Mg3V2O8 (magnesium vanadium oxide) (R-3m, #166), S substituting for O (3-fold site), on 1 of 32 sublattice sites; PBEsol0; calculated maximum bandgap in the neighbourhood of the Fermi energy 4.246 eV; calculated E_gap (HOMO-LUMO) 4.246 eV [observed: undoped Mg3V2O8 (Cmce): optical gap = 3.85 eV (fundamental absorption boundary, optical absorption)]
WMoS4 (Cm), Sc substituting for Mo (site 1 of 2), 1 in 6; HSE06+D3(BJ) (remark: doubtful: the moment doesn't fit the electron count, so bands are partly filled on this k-mesh); calculated maximum bandgap in the neighbourhood of the Fermi energy 0.241 eV; calculated E_gap (HOMO-LUMO) 0.000 eV; total spin moment m_s of the cell 0.548 μB; largest local spin magnetic moment μ_spin 0.154 μB [observed: undoped WMoS4 (alloy, P63/mmc): band gap = 1.4 eV (photoluminescence at ambient conditions)]
Mg6ZrO8 (magnesium zirconium oxide) (Fm-3m, #225), P substituting for O (5-fold site), on 1 of 32 sublattice sites; DD-r2SCANH (remark: doubtful); calculated maximum bandgap in the neighbourhood of the Fermi energy 3.491 eV
Sr3Al2P4 (strontium aluminum phosphide) (C2/c, #15); PBEsol; calculated maximum bandgap in the neighbourhood of the Fermi energy 1.198 eV; calculated E_gap (HOMO-LUMO) 1.198 eV